First-principles data

At the r2SCAN level, triclinic Sr2Y2Al3TaO12 (space group P1) shows a ρ of 6.11 g/cm3, a formation energy ΔE_cp relative to the most competing phases of 60 meV per atom and an energy of cohesion of 6.68 eV atom⁻¹.
At the r2SCAN level, ScNbCu2Al2 (space group I-42d) shows a ρ of 5.13 g/cm3, a formation energy ΔE_cp relative to the most competing phases of 219 meV per atom, an energy of cohesion of 4.46 eV atom⁻¹ and a density of states at the Fermi level of 0.02 per eV per atom.
At the r2SCAN level, orthorhombic BaCrMoTe4 (space group Pmma) shows a volume per atom of 34.0 Å³ per atom.
At the HSE06 fit to orders, Monte Carlo level, orthorhombic VO2 (space group Pmn21) shows a HSE06 Curie temperature by total-energy mapping of 52 K.
According to r2SCAN, rhombohedral YNb3C3 (space group R3m) has a formation energy per atom of -0.57 eV atom⁻¹.
As measured, BaFe4O7 (P63/m) has a volume of 13.27 Å³/atom (diffraction). According to r2SCAN, orthorhombic BaFe4O7 (space group Pmmn) has a volume per atom of 13.1 Å³ per atom.
According to r2SCAN, monoclinic Mg2ScV3N6 (space group C2/m) has a calculated VBM–CBM gap of 0.00 eV.
At the r2SCAN level, orthorhombic Mn3SnN (space group Cmcm) shows a modulus of elasticity in shear of 55 GPa and a Young modulus of 137 GPa.
At the HSE06 level, rhombohedral Y3ZrO6 (space group R-3) shows a calculated lowest direct bandgap of 1.08 eV.
At the r2SCAN level, monoclinic TaNb2O8 (space group C2/m) shows a total magnetic moment per atom of 0.00 μB/atom.
According to r2SCAN, the (112) surface of TaMn2Fe6 (space group I41/amd) has an E_vac − E_F of 4.11 eV.
Experiment gives MnB2 (P6/mmm) a density of 5.3 g/cm³. According to r2SCAN, AlB2-type MnB2 (space group P6/mmm) has a ρ of 5.38 g/cm3, a formation energy ΔE_cp relative to the most competing phases of 3 meV per atom, an energy of cohesion of 5.54 eV atom⁻¹ and a density of states at the Fermi level of 0.08 per eV per atom.